manganese selenide (R-3m), +2% biaxial strain in the (0001) plane, other dimensions held
functional: WC
net magnetization: 0.00 Bohr magnetons per atom

vanadyl molybdate (Amm2)
functional: PBEsol
net magnetization: 0.09 Bohr magnetons per atom

ThCr2Si2 (I4/mmm), +2% biaxial strain in the (001) plane
functional: PBEsol
net magnetization: 0.00 Bohr magnetons per atom

La2TiCoS6 (Fm-3m)
functional: PBE
net magnetization: 0.08 Bohr magnetons per atom

Zr2Ru5FeB2 (P4/mbm)
functional: PBE
net magnetization: 0.00 Bohr magnetons per atom

lithium hexafluoromanganate(IV) (P-421m)
functional: PBEsol
net magnetization: 0.33 Bohr magnetons per atom

trichromium silicide (Fm-3m)
functional: r²SCAN
remark: doubtful
net magnetization: 0.50 Bohr magnetons per atom

NaAlCrO4 (P213)
functional: r²SCAN
net magnetization: 0.28 Bohr magnetons per atom

Na2CoGeO4 (Pmn21), spins ferromagnetic
functional: mBJ
net magnetization: 0.38 Bohr magnetons per atom

rock-salt chromium nitride (Fm-3m)
functional: revPBE
remark: not the ground state
net magnetization: 1.26 Bohr magnetons per atom

Sr2FeWO6 (Fm-3m)
functional: r²SCAN
net magnetization: 0.40 Bohr magnetons per atom

ordered Mg0.5Zn0.5CuO2 (Pm), on the lattice of MgCd2ZnO4
functional: PBEsol
net magnetization: 0.10 Bohr magnetons per atom

MoReSe4 (P-6m2)
functional: PBE
net magnetization: 0.09 Bohr magnetons per atom

NaNi2P2O8 (P21/c)
functional: r²SCAN
net magnetization: 0.23 Bohr magnetons per atom

Cr2OTeCl2 (Pmm2)
functional: rev-vdW-DF2
net magnetization: 1.09 Bohr magnetons per atom

MgGd2Ge2 (P4/mbm), +1% biaxial strain in the (100) plane, other dimensions held
functional: PBEsol
net magnetization: 2.83 Bohr magnetons per atom

sodium ferrite (C2/m), +1% biaxial strain in the (001) plane
functional: AM05
net magnetization: 0.00 Bohr magnetons per atom
measured: unstrained NaFeO2 (R-3m): saturation moment per atom 1.25 μB (in a saturating field, pulsed-field magnetization to 25 T)

spinel cadmium chromite, spins ferromagnetic
functional: PBE+U
net magnetization: 0.86 Bohr magnetons per atom

TaNbCrC3 (Imm2), on the lattice of TaNbWC3
functional: PBEsol
net magnetization: 0.35 Bohr magnetons per atom

WNb2Mo3Co7 (R3m), +1.5% biaxial strain in the (11-20) plane, other dimensions held
functional: r²SCAN
net magnetization: 0.91 Bohr magnetons per atom

ferric chloride, 2D slab
functional: LDA
remark: not the ground state
net magnetization: 1.22 Bohr magnetons per atom

Rb4MnNi3F12 (R-3m)
functional: PBE+U
net magnetization: 0.05 Bohr magnetons per atom

Ge2V2O5 (P-3m1)
functional: LDA
net magnetization: 0.26 Bohr magnetons per atom

CsCl-type MnHg (Pm-3m)
functional: r²SCAN
remark: not the ground state
net magnetization: 2.10 Bohr magnetons per atom

iron palladium (R-3m), -3% biaxial strain in the (0001) plane
functional: PBE
net magnetization: 1.56 Bohr magnetons per atom
measured: unstrained FePd (alloy, Fm-3m): saturation moment per atom 1.685 μB (magnetic induction)

NaCoO2 (Pmmn), +1% uniaxial strain along [001]
functional: PBE
net magnetization: 0.50 Bohr magnetons per atom

calcite-type vanadium borate
functional: PBE+U
net magnetization: 0.40 Bohr magnetons per atom
measured: net moment 0.362 μB/atom (from static magnetisation)

Mg2CuV2O8 (P21/c)
functional: PBE+U
net magnetization: 0.08 Bohr magnetons per atom

W3Mn3B4 (Amm2), +2% uniaxial strain along [001]
functional: optB86b-vdW
net magnetization: 0.50 Bohr magnetons per atom

chromium sulfide bromide, 2D slab, +2.4% uniaxial strain in its plane, at right angles to a shortest lattice vector, other dimensions held
functional: PBE+U
net magnetization: 1.00 Bohr magnetons per atom

Ni2AlO4 (Fd-3m)
functional: r²SCAN
net magnetization: 0.43 Bohr magnetons per atom

CoZn5O6 (P3m1)
functional: PBE
net magnetization: 0.25 Bohr magnetons per atom